First-principles data

CuAuLi$_{2}$Te$_{2}$ (P-6m2) was studied in DFT (LDA), where its computed band gap equals 0.00 eV.
Ga$_{2}$CuAgO$_{4}$ (P-6m2) (ε$_{biax}$ = -2.4% in the (0001) plane) was studied in GLLB-SC, where its computed band gap equals 1.43 eV.
Si$_{2}$CGe (R3m) was studied in DFT (r2SCAN), where its computed band gap equals 0.00 eV.
NbTaC (Cm) was studied in HISS, where its computed band gap equals 0.00 eV.
Within AM05, W2RuNi (P4/mmm) is found to have a computed band gap of 0.00 eV.
Within DFT (r2SCAN), Sn$_{2}$Cd$_{2}$La$_{3}$ (Immm) is found to have a computed band gap of 0.00 eV.
Within rMS-RPBEl, Mn$_{3}$Al$_{2}$Nb (P4/mmm) is found to have a computed band gap of 0.00 eV.
Cs3KSe2 (P-4m2) was studied in PBEsol0, where its computed band gap equals 3.14 eV.
Within rSCAN, Al$_{4}$P$_{3}$Sb (I-42m) is found to have a computed band gap of 1.40 eV.
Within HSE12, PtIrWV (Pmmm) is found to have a computed band gap of 0.00 eV.
Within DFT (PBEsol), Zn$_{2}$CdRbKSe$_{4}$ (Cm) (in the KRbMgZn$_{2}$Se$_{4}$ lattice) is found to have a computed band gap of 1.38 eV.
Within DD-r²SCANH, 2H-SnS$_{2}$ (P-3m1) is found to have a computed band gap of 2.53 eV. Experimentally, it has a band gap of 2.28 eV (single crystal, p-type, halogen-free vapor transport, 5% excess sulfur).
MoTiS$_{3}$Te (P3m1) (at 4 GPa) was studied in HSEsol, where its computed band gap equals 0.00 eV.
SnPdZr (F-43m) (under biaxial strain of +2% in the (111) plane, other dimensions fixed) was studied in DFT (LDA), where its computed band gap equals 0.37 eV.
Ga$_{2}$InSb$_{3}$ (P6$_{3}$mc) was studied in DFT (LDA), where its computed band gap equals 0.00 eV.
Within HISS, PtFe$_{2}$ (Cmmm) (in the Fe$_{2}$Co lattice) is found to have a computed band gap of 0.00 eV.
Within DFT (r2SCAN), In$_{3}$Zn$_{3}$Co$_{3}$Zr$_{2}$Hf (Imm2) (ε$_{biax}$ = +1% in the (001) plane) is found to have a computed band gap of 0.00 eV.
Mg3ZnO4 (Cmmm) (at 8 GPa) was studied in hybrid DFT (HSE06), where its computed band gap equals 5.64 eV.
YKSSe (R3m) was studied in hybrid DFT (HSE06), where its computed band gap equals 2.91 eV.
Ag$_{2}$Rb$_{3}$I$_{5}$ (Immm) was studied in HSEsol, where its computed band gap equals 3.02 eV.
Within DFT (r2SCAN), Nb$_{3}$TaP$_{4}$O$_{4}$ (Cm) is found to have a computed band gap of 0.00 eV.
Within hybrid DFT (HSE06), Sc3Sb2Se (P-3m1) (on the lattice of Y3Sb2Se) is found to have a computed band gap of 0.00 eV.
Li4Se3S (P3m1) was studied in DD-r²SCANH, where its computed band gap equals 1.66 eV.
AlGaN$_{2}$ (Pmc2$_{1}$) (ε$_{biax}$ = -3% in the (001) plane) was studied in DFT (PBEsol), where its computed band gap equals 3.06 eV.
Ga$_{4}$AlAs$_{2}$Bi$_{3}$ (Imm2) was studied in hybrid DFT (HSE06), where its computed band gap equals 0.00 eV.
HfTiNbN3 (I4mm) (at 3 GPa) was studied in DFT (PBEsol), where its computed band gap equals 0.00 eV.
TeO$_{3}$ (R-3c) (ε = +3% along [0001], all other strain components zero) was studied in GLLB-SC, where its computed band gap equals 2.66 eV. In the lab, unstrained TeO3 (R-3c) shows an optical gap of 3.1 eV (at an unstated temperature, by diffuse reflectance).
Co$_{4}$Si (I4/m) (uniaxial [001] strain of -1%) was studied in BEEF-vdW, where its computed band gap equals 0.00 eV.
Within hybrid DFT (HSE06), WPt3 (P4/mmm) is found to have a computed band gap of 0.00 eV.
Al$_{2}$La$_{2}$Se$_{3}$S (Cm) was studied in DD-r²SCANH, where its computed band gap equals 0.82 eV.
PdTlRbF$_{3}$Br (Pm) (ε$_{biax}$ = -2% in the (001) plane) was studied in GW (G0W0 from HSE06), where its computed band gap equals 4.73 eV.
AlBN2 (R3m) (at 20 GPa) was studied in DD-RSH-CAM, where its computed band gap equals 5.05 eV.